La2Cu2Mg [P4/mbm] by PBE → volume 25 Å^3/atom [lab value: volume 24.86 Å³/atom (diffraction)]
TaSF2 [P4/mmm, #123], +2% biaxial strain in the (001) plane by PBEsol (remark: doubtful) → E_strained − E_unstrained 12.45 meV/atom
InNa3Se2 [Pmmm], at 1 GPa by r2SCAN (remark: doubtful: the k-mesh, or the interpolation on it, may be too coarse) → lattice parameter b 5.346 Å, ρ_calc 3.169 g/cm^3, mean NN distance 2.732 Å, shortest Se nearest-neighbour distance 2.673 Å, relative volume change -5.191 %
Pt8In2Te [P4/mmm, #123], -1.5% biaxial strain in the (001) plane by PBEsol → electronic density of states near the Fermi level (within about 0.4 eV) 0.421 states/eV per atom, E_strained − E_unstrained 5.040 meV/atom, average in-plane stress (tensile positive) -3.198 GPa
MgCr4S8 [R3m, #160], +1.5% uniaxial strain along [11-20] by SevenNet-l3i5 (machine-learned potential) (remark: doubtful) → volume 19 Å^3/atom
CsCl-type CuPd, -2% biaxial strain in the (001) plane by MEAM (force field) → volume 13 Å^3/atom [lab value: unstrained CuPd (Pm-3m): volume 13.34 Å³/atom (diffraction)]
Mn2CuAl [Pmmm] by PBEsol → E_f 0.0 eV atom⁻¹
GeTi5C5Sn [Cm] by MACE-MPA-0 (machine-learned potential) → lowest zone-center optical phonon frequency (negative if imaginary) 113.4 cm⁻¹
ordered NbMoSe3.5Te0.5 [Pm, #6] by LDA → electronic density of states near the Fermi level (within about 0.4 eV) 0.402 states/eV per atom
WRuSi [P-62m, #189] by PBE → volume 14 Å^3/atom
TaSbSe5 [Cmmm, #65], at 20 GPa by PBE → volume 25 Å^3/atom
ordered Ge0.5Si0.5O2 [Cmmm, #65], -2% uniaxial strain along [100] by PBEsol → volume 8 Å^3/atom
W2MoN3 [R3, #146] by PET-MAD-S 1.6 (machine-learned potential) → C44 46.53 GPa
PdSn [P63/mmc, #194] by PBEsol → volume 20 Å^3/atom [lab value: PdSn (Pnma): volume 18.74 Å³/atom (diffraction)]
ordered K0.25Cs0.75Br0.25I0.25Cl0.5 [P4/mmm, #123], +4.5% shear strain between [001] and [100] by PBEsol (remark: doubtful) → hole effective mass (harmonic mean over directions) 1.020 m_e
YSc6InN8 [C2/m, #12] by PBEsol → CBM effective mass 0.25 m_e